At the PBE level, B2 NiAl (Pm-3m) (-0.75% biaxial strain in the (111) plane) shows a density of states within about 0.2 eV of the Fermi energy of 0.418 states/eV per atom, a mean Fermi speed of 6.993 10⁵ m/s, a total energy per atom referenced to zero strain of 1.644 meV atom⁻¹ and a mean in-plane normal stress in the tension-positive convention of -2.814 GPa.
According to LDA, Zr2CN (P4/mmm, No. 123) (+2.25% uniaxial strain along [100]) (remark: without LO-TO splitting) has an ω_max(Γ) of 539 cm-1.
At the GW (G0W0@PBE) level, AlPO4 (I-4) shows a theoretical lowest direct bandgap of 9.059 eV.
At the HSE06@PBE level, Ge2SnN4 (P21/m, No. 11) shows a theoretical band gap Eg of 2.52 eV.
According to PBEsol, LaSc2RuO6 (R3, No. 146) has a lowest optical phonon frequency at Γ (imaginary shown as negative) of 91.46 cm-1.
According to PBEsol+D3(BJ), ordered In0.5Al0.5N (Cm, No. 8) has a theoretical lowest direct bandgap of 1.232 eV. As measured, In0.5Al0.5N (alloy, wurtzite, P63mc) has an optical gap of 2.56 eV (film, sputtered on sapphire, degenerate n-type 10^20-10^21 cm-3, Burstein-Moss shifted).
According to PBE, Pb3CdS4 (Pmmm, No. 47) has a volume of 25.4 Å³ per atom.
According to PBEsol, PdGe (P63mc, No. 186) (on the lattice of PbGe) has a lowest optical phonon frequency at Γ (imaginary shown as negative) of -42.02 cm-1.
According to r2SCAN+rVV10, MgB (P63/mmc, No. 194) has a volume of 13.1 Å³ per atom.
At the PET-MAD-S 1.6 (machine-learned potential) level, zincblende HgSe (-1.2% biaxial strain in the (111) plane) shows a volume of 29.4 Å³ per atom. In the lab, unstrained HgSe (F-43m) shows a volume of 28.07 Å³/atom (diffraction).
According to HSE06@PBE, MgZn2HgSe4 (Pmm2, No. 25) (-1% biaxial strain in the (001) plane) has a theoretical lowest direct bandgap of 1.523 eV.
At the PBEsol level, Pb2TiSnO6 (P4/mmm, No. 123) shows a hole effective mass (harmonic mean over directions) of 0.493 m0, a G_VRH of 90.39 GPa, an E_VRH of 231.5 GPa, a c11 of 299.9 GPa and a c12 of 119.9 GPa.
At the PW91 level, YBiAlN3 (Imm2) (at 4 GPa) shows a theoretical band gap Eg of 0.91 eV.
At the TPSS level, AcN (P63mc, No. 186) (+1.5% biaxial strain in the (0001) plane, other dimensions held) shows a theoretical band gap Eg of 0.15 eV.
According to PBEsol, TeSeO6 (Pmma, No. 51) (remark: doubtful: it includes the strain energy of another functional's geometry) has an E_form of -0.26 eV atom⁻¹.
According to PBE, a free-standing 2D crystal of Sb3ScSe2Te4 (remark: doubtful) has a conduction-band effective mass of 0.15 m0.
According to PBE, SbBN2 (P3m1, No. 156) has a volume of 11.2 Å³ per atom.
According to r²SCAN, a free-standing 2D crystal of WTe2 has a conduction band minimum below the vacuum level of 3.75 eV.
According to PBE+D3(BJ), SnSSe (R3m, No. 160) has a c44 of -3.60 GPa.
At the PBEsol level, BaSrW2O6 (Fm-3m, No. 225) shows an E_form of -2.47 eV atom⁻¹.
According to rev-vdW-DF2, NbWS3Te (P3m1) (-3% biaxial strain in the (0001) plane) has a density of states within about 0.2 eV of the Fermi energy of 0.323 states/eV per atom.
At the PBE level, HfZrAs3Se (P4mm, No. 99) (+1% biaxial strain in the (110) plane) shows a density of states within about 0.2 eV of the Fermi energy of 0.194 states/eV per atom, a total energy per atom referenced to zero strain of 3.070 meV atom⁻¹ and a mean in-plane normal stress in the tension-positive convention of 2.351 GPa.
At the PBEsol level, BaSrZr2O6 (R3m) (+0.75% biaxial strain in the (0001) plane) shows a volume of 14.5 Å³ per atom.
At the r²SCAN level, Sn2HfGeP4 (Cm, No. 8) shows an E_form of -0.10 eV atom⁻¹.
At the r²SCAN level, perovskite KNiF3 shows a largest single-site spin moment (m_max) of 1.713 μB. In experiments on KNiF3 (Pm-3m), the ordered moment is 2.2 μB (cubic, for Ni, 4.2 K).
According to PBE, ordered In0.75Ga0.25P (P-43m, No. 215) (-1% uniaxial strain along [110]) has a volumetric mass density of 4.498 g/cc, a ⟨dNN⟩ of 2.471 angstrom, a smallest first-neighbour distance of phosphorus of 2.413 angstrom, a maximum distance from P to its first-shell neighbors of 2.568 angstrom and a mean ε_trans of 0.256 %.
According to SevenNet-l3i5 (machine-learned potential), AgLaNCl (R3m) (+3% biaxial strain in the (0001) plane) has a volume of 21.6 Å³ per atom.
According to PBE, WRu3O8 (Cmmm) has a volume of 10.9 Å³ per atom.
According to PBEsol, CaCuP (P63/mmc, No. 194) (+1.5% uniaxial strain along [0001]) has a lowest optical phonon frequency at Γ (imaginary shown as negative) of 98.67 cm-1.
According to non-SCC DFTB+LJ (tight binding), a free-standing 2D crystal of MoS2 (+1.6% uniaxial strain in its plane, at right angles to a shortest lattice vector) has a lowest optical phonon frequency at Γ (imaginary shown as negative) of 478.6 cm-1.
According to PBEsol, Fe3Co2Pt (P4/mmm, No. 123) (-2.25% biaxial strain in the (001) plane, other dimensions held) has a density of states within about 0.4 eV of the Fermi energy of 1.085 states/eV per atom, a spin polarisation in the vicinity of the Fermi level of -34.65 %, a largest single-site spin moment (m_max) of 2.590 μB and a mean in-plane normal stress in the tension-positive convention of -9.831 GPa.
According to MACE-MPA-0 (machine-learned potential), ordered AlP0.75As0.25 (I-42m, No. 121) (remark: without LO-TO splitting) has an ω_max(Γ) of 409 cm-1.